{"formula": "AlBaGeH", "sg": "#156", "case": "[0001] axis strained by -2.25%, remaining dimensions unchanged", "xc": "PBE0@PBE", "calculated bandgap [eV]": 1.64}
{"formula": "cubic Fe₃O₄", "case": "(001) plane strained biaxially by -1.6%", "xc": "DFT-PBEsol", "theoretical density [g/cm^3]": 5.498, "average nearest-neighbor distance ⟨dNN⟩ [Å]": 1.896, "minimum distance from O to its nearest neighbors [Å]": 1.849, "maximum first-shell O–neighbour separation r_max [Å]": 2.050, "lattice strain Δd/d0 of the (001) planes [%]": 1.941, "measured": "unstrained Fe3O4 (magnetite, inverse spinel, Fd-3m): density 5.18 g/cm³"}
{"formula": "Hg₂SeSnTe₂", "sg": "#164", "xc": "DFT-r2SCAN", "calculated bandgap [eV]": 0.00}
{"formula": "tetragonal NaTaO3", "sg": "P4/mbm", "xc": "DFT-PBE", "remark": "doubtful; without LO-TO splitting", "highest phonon wavenumber at q = 0 (without LO–TO splitting) [1/cm]": 894}
{"formula": "C₂Ge₃Si₄Sn", "sg": "#8", "case": "-1% axial strain in the [001] direction", "xc": "DFT-PBEsol", "lattice parameter along the a axis [Å]": 12.10, "b-axis lattice constant [Å]": 3.662, "c-axis lattice parameter [Å]": 8.784, "theoretical density [g/cm^3]": 4.593, "average nearest-neighbor distance ⟨dNN⟩ [Å]": 2.060, "minimum distance from Si to its nearest neighbors [Å]": 1.871}
{"formula": "GePt₄Si₃", "sg": "#160", "xc": "DFT-PBEsol", "mean atomic volume [Å³/atom]": 15.0}
{"formula": "B1 NSc", "case": "(001) plane strained biaxially by -2.25%", "xc": "PET-MAD-S 1.6 (machine-learned potential)", "remark": "without LO-TO splitting", "highest phonon wavenumber at q = 0 (without LO–TO splitting) [1/cm]": 431, "measured": "NSc (Fm-3m): highest zone-centre phonon 340.7 cm⁻¹ (film, spectroscopic ellipsometry)"}
{"formula": "GaIn₃Se₄", "sg": "#156", "xc": "PBEsol+D3(BJ)", "remark": "doubtful: the gap is so narrow that the bands may be inverted", "CBM effective mass [mₑ]": 0.06}
{"formula": "S₈Sn₃Zr", "sg": "#12", "case": "-0.5% axial strain in the [010] direction", "xc": "PBE0@PBE", "calculated minimum direct band gap [eV]": 2.294}
{"formula": "InN₈Sc₇", "sg": "#10", "case": "pressure: 3 GPa", "xc": "PET-OMat-S (machine-learned potential)", "mean atomic volume [Å³/atom]": 11.5}
{"formula": "S₂Ti", "sg": "#194", "case": "-0.5% axial strain in the [0001] direction", "xc": "rVV10", "remark": "without LO-TO splitting", "highest phonon wavenumber at q = 0 (without LO–TO splitting) [1/cm]": 371}
{"formula": "Pd₅Ti", "sg": "#216", "xc": "DFT-PBE", "mean atomic volume [Å³/atom]": 16.1}
{"formula": "Li2SrTa2O7", "sg": "I4/mmm", "xc": "DFT-PBE", "E_f [eV atom⁻¹]": -2.80}
{"formula": "β-GaSe", "sg": "P63/mmc", "xc": "PET-OMat-S+D3(BJ) (machine-learned potential)", "mean atomic volume [Å³/atom]": 24.6, "measured": "volume 24.13 Å³/atom (diffraction)"}
{"formula": "LiNaO", "sg": "P4/nmm", "xc": "GW (G0W0@LDA)", "calculated minimum direct band gap [eV]": 5.964}
{"formula": "CoMnRu₂", "sg": "#156", "xc": "PET-OMat-S (machine-learned potential)", "remark": "without LO-TO splitting", "highest phonon wavenumber at q = 0 (without LO–TO splitting) [1/cm]": 281}